First-principles data

As measured, ZnO (P63mc) has a highest zone-centre phonon of 551.7 cm⁻¹ (single crystal, 10 K, inelastic neutron scattering).
Task: estimate the optB86b-vdW result for B3 ZnO (remark: without LO-TO splitting).
Answer: top zone-centre optical mode 379 cm-1

Task: estimate the r²SCAN result for ThNa2P2 [No. 164] (remark: without LO-TO splitting).
Answer: top zone-centre optical mode 268 cm-1

Experimentally, PtSi (Pnma) has a volume of 14.95 Å³/atom (diffraction).
Task: estimate the HSE06 result for PtSi [No. 129].
Answer: atomic volume 14.3 Å^3/atom

Q: What does HISS give for NiCo3 [No. 221] (at 6 GPa) (remark: without LO-TO splitting)?
A: The top zone-centre optical mode is 314 cm-1.